First-principles data

formula; symmetry; experiment; functional; remark; atomic volume [Å3/atom]
PtAg3; #12; -; EAM (force field); -; 16
TaIrNi4; F-43m; -; DFT (r2SCAN); -; 12
Ba3SrAu8Al4Sn4; I4mm; -; DFT (PBEsol); -; 23
PdAuAgIn2; #156; -; DFT (PBEsol); -; 20
SnO2; #141; SnO2 (P42/mnm): volume 11.97 Å³/atom (diffraction); DFT (r2SCAN); -; 29
BeZnS2; #8; -; PET-OMat-S (machine-learned potential); -; 17
HgGaTeI; P3m1; -; HSE06+D3; -; 34
Rh2Co8Pt; #12; -; MACE-MPA-0 (machine-learned potential); -; 12
FeCo4Ni4; I4/mmm; -; DFT (PBEsol); -; 10
Zr4SnPN2; #187; -; SevenNet-0 (machine-learned potential); -; 16
Li2CuSn2; #141; -; r2SCAN+SOC; -; 19
Co7Cu3; #38; -; DFT (r2SCAN); -; 11
PtNiCu3; #44; -; r2SCAN+rVV10; -; 12
Ba4SeSTe2; #25; -; DFT (r2SCAN); -; 39
BaAl2S4; #97; -; r2SCAN+D4; -; 25
Sr2CaRuO6; #225; -; OFR2; not the ground state; 14
Pb4Sn4SeS5Te2; #42; -; DFT (r2SCAN); -; 29
Y2GaTe; #63; -; DFT (PBEsol); -; 25
Pt5Al; #123; -; DFT (PBEsol); -; 15
MnPd3Ga2; #123; -; PET-OMat-S (machine-learned potential); -; 15
SbBO3; #2; -; PET-OMat-S+D3(BJ) (machine-learned potential); -; 14
RbAgO2; Pmmm; -; DFT (PBEsol); -; 17
In5Sn; #155; -; SevenNet-l3i5 (machine-learned potential); doubtful: it relaxed to a cell whose proportions differ from the given one's by over 8%; 28
MgZn3STe3; #38; -; PBEsol+D3; -; 27
SnS2; #36; -; rev-vdW-DF2; -; 23
ZrHf2Ta2Co; #119; -; SevenNet-0 (machine-learned potential); doubtful: it relaxed to a cell whose proportions differ from the given one's by over 8%; 19
Hg2ZnSTe2; I-4m2; -; DFT (r2SCAN); -; 30
Ca6Sc2N2Bi3Sb; #5; -; GAM; -; 26
Fe5Al3; #65; -; PET-OMat-S (machine-learned potential); -; 12
HfRuSi; #62; -; PET-OMAD-S (machine-learned potential); -; 15
tetragonal scheelite BiVO4; -; BiVO4 (Pbcn): volume 13.44 Å³/atom (diffraction); HSEsol+SOC; -; 12
Co4PdAl5; #123; -; MACE-MPA-0 (machine-learned potential); -; 12